Computed values

Task: estimate the hybrid DFT (HSE06) result for orthorhombic HgZnS<sub>2</sub> in Pmc2<sub>1</sub>, No. 26.
Answer: unit cell dimension a 3.981 Å, length of lattice vector b 6.961 Å and lattice constant c 6.571 Å

Task: estimate the DFT (r2SCAN) result for Ti4AuSbN2 in P-6m2.
Answer: unit cell dimension a 3.132 Å and lattice constant c 13.10 Å

Q: What does DFT-PBEsol give for In substituting for Ge in Co2Ge in P4/nmm (1 in 8)?
A: The unit cell dimension a is 3.509 Å, the lattice constant c is 5.897 Å, the average distance from the dopant site to its 9 nearest neighbors is 2.571 Å and the ΔV<sub>atom</sub>/V<sub>atom</sub> is 2.270 %.

Q: What does DFT (r2SCAN) give for substitutional fluorine on the oxygen site (site 1 of 4) in tetragonal Mg<sub>3</sub>ZnO<sub>4</sub> in P4/nmm, No. 129 (12.5% F)?
A: The unit cell dimension a is 3.025 Å, the lattice constant c is 17.30 Å, the average distance from the dopant site to its 6 nearest neighbors is 2.245 Å and the ΔV<sub>atom</sub>/V<sub>atom</sub> is 5.175 %.

Q: What does HSE06+D3 give for InGa5TeSe5 in Cm?
A: The unit cell dimension a is 16.91 Å, the length of lattice vector b is 3.858 Å, the lattice constant c is 12.22 Å, the theoretical density is 5.062 g cm⁻³, the average nearest-neighbor distance ⟨d<sub>NN</sub>⟩ is 2.485 Å and the cell angle beta (conventional cell) is 125.8 °.

Task: estimate the DFT (r2SCAN) result for substitutional scandium on the titanium site in NiAs-type TiSe (1 in 18).
Answer: unit cell dimension a 3.443 Å, lattice constant c 6.754 Å, average distance from the dopant site to its 6 nearest neighbors 2.653 Å and ΔV<sub>atom</sub>/V<sub>atom</sub> 1.080 %

Task: estimate the DFT (r2SCAN) result for rhombohedral TiV<sub>7</sub> in R-3m, No. 166.
Answer: unit cell dimension a 8.536 Å and lattice constant c 10.42 Å

Task: estimate the DFT (r2SCAN) result for substitutional tin on the vanadium site in D022 VPt<sub>3</sub> (1 in 9).
Answer: unit cell dimension a 3.882 Å, lattice constant c 7.913 Å, average distance from the dopant site to its 12 nearest neighbors 2.822 Å and ΔV<sub>atom</sub>/V<sub>atom</sub> 1.169 %

Q: What does DFT (r2SCAN) give for substitutional palladium on the iridium site (site 1 of 2) in orthorhombic Y<sub>2</sub>Ir<sub>4</sub>RhB<sub>4</sub> in Fmmm, No. 69 (1 in 12)?
A: The unit cell dimension a is 5.465 Å, the length of lattice vector b is 9.745 Å, the lattice constant c is 11.33 Å, the average distance from the dopant site to its 4 nearest neighbors is 2.289 Å and the ΔV<sub>atom</sub>/V<sub>atom</sub> is 0.084 %.

Q: What does DFT (r2SCAN) give for tetragonal MnNiN<sub>2</sub> in I-42d, No. 122?
A: The unit cell dimension a is 4.276 Å, the lattice constant c is 8.431 Å, the theoretical density is 6.103 g cm⁻³, the average nearest-neighbor distance ⟨d<sub>NN</sub>⟩ is 1.815 Å and the minimum distance between any two atoms is 1.784 Å.

Task: estimate the DFT-PBEsol result for substitutional nickel on the aluminum site (12-fold site) in phi-Mn<sub>3</sub>Al<sub>10</sub> (1 in 20).
Answer: unit cell dimension a 7.392 Å, lattice constant c 7.776 Å, average distance from the dopant site to its 12 nearest neighbors 2.496 Å and ΔV<sub>atom</sub>/V<sub>atom</sub> -0.918 %

Task: estimate the DFT-PBEsol result for substitutional lithium on the vanadium site in spinel Mg<sub>2</sub>VO<sub>4</sub> (1 in 4).
Answer: unit cell dimension a 8.386 Å, average distance from the dopant site to its 4 nearest neighbors 1.976 Å and ΔV<sub>atom</sub>/V<sub>atom</sub> 2.115 %

Task: estimate the DFT (r2SCAN) result for cubic Nb<sub>6</sub>WAl in Pm-3, No. 200.
Answer: unit cell dimension a 5.196 Å

Task: estimate the DFT (r2SCAN) result for substitutional indium on the nickel site (site 2 of 2) in T′-La<sub>4</sub>Ni<sub>3</sub>O<sub>8</sub> (1 in 6).
Answer: unit cell dimension a 4.012 Å, lattice constant c 26.17 Å, average distance from the dopant site to its 4 nearest neighbors 2.164 Å and ΔV<sub>atom</sub>/V<sub>atom</sub> 3.607 %

Q: What does DFT (r2SCAN) give for tetragonal Sr<sub>5</sub>BiAs<sub>2</sub> in I4/mcm, No. 140?
A: The unit cell dimension a is 8.603 Å and the lattice constant c is 14.88 Å.

Q: What does DFT (r2SCAN) give for monoclinic IrSnSe in P2<sub>1</sub>/c, No. 14?
A: The unit cell dimension a is 6.439 Å, the length of lattice vector b is 6.377 Å, the lattice constant c is 6.473 Å, the theoretical density is 10.59 g cm⁻³, the average nearest-neighbor distance ⟨d<sub>NN</sub>⟩ is 2.524 Å and the cell angle beta (conventional cell) is 113.1 °.

Q: What does DFT (r2SCAN) give for BaCd2 in Imma?
A: The unit cell dimension a is 5.283 Å, the length of lattice vector b is 8.463 Å, the lattice constant c is 8.547 Å, the theoretical density is 6.295 g cm⁻³, the average nearest-neighbor distance ⟨d<sub>NN</sub>⟩ is 3.199 Å and the minimum distance between any two atoms is 3.013 Å.

Q: What does DFT (r2SCAN) give for N-phase NaNbO<sub>3</sub>?
A: The unit cell dimension a is 5.489 Å and the lattice constant c is 13.76 Å.
As measured, it has a = 5.486, c = 13.73 Å (84 K, diffraction).

Q: What does DFT (r2SCAN) give for orthorhombic In<sub>3</sub>Ga<sub>5</sub>P<sub>7</sub>As in Pmm2, No. 25?
A: The unit cell dimension a is 3.981 Å, the length of lattice vector b is 3.986 Å and the lattice constant c is 22.71 Å.

Q: What does DFT (r2SCAN) give for substitutional indium on the silicon site (next to 1 Ge and 3 Si) in monoclinic Si<sub>2</sub>GeSn in P2/m, No. 10 (1 in 16)?
A: The unit cell dimension a is 7.101 Å, the length of lattice vector b is 4.079 Å, the lattice constant c is 7.174 Å, the average distance from the dopant site to its 4 nearest neighbors is 2.617 Å and the ΔV<sub>atom</sub>/V<sub>atom</sub> is 1.440 %.

Task: estimate the DFT (r2SCAN) result for orthorhombic Ba<sub>2</sub>PtSi in Amm2, No. 38.
Answer: unit cell dimension a 4.512 Å, length of lattice vector b 5.130 Å, lattice constant c 10.85 Å, theoretical density 6.583 g cm⁻³, average nearest-neighbor distance ⟨d<sub>NN</sub>⟩ 2.839 Å and minimum distance between any two atoms 2.400 Å

Q: What does DFT (r2SCAN) give for orthorhombic PtZn<sub>3</sub> in Pmmn, No. 59?
A: The unit cell dimension a is 4.374 Å, the length of lattice vector b is 5.330 Å and the lattice constant c is 4.816 Å.

Q: What does DFT (r2SCAN) give for substitutional germanium on the antimony site in orthorhombic In<sub>2</sub>Ga<sub>2</sub>As<sub>3</sub>Sb in Fmm2, No. 42 (1 in 4)?
A: The unit cell dimension a is 8.375 Å, the length of lattice vector b is 8.453 Å, the lattice constant c is 12.06 Å, the average distance from the dopant site to its 4 nearest neighbors is 2.528 Å and the ΔV<sub>atom</sub>/V<sub>atom</sub> is -1.356 %.

Task: estimate the DFT (r2SCAN) result for substitutional gallium on the mercury site (site 2 of 2) in tetragonal Hg<sub>2</sub>SiS<sub>4</sub> in I-4, No. 82 (1 in 10).
Answer: unit cell dimension a 5.549 Å, lattice constant c 10.58 Å, average distance from the dopant site to its 4 nearest neighbors 2.315 Å and ΔV<sub>atom</sub>/V<sub>atom</sub> -0.202 %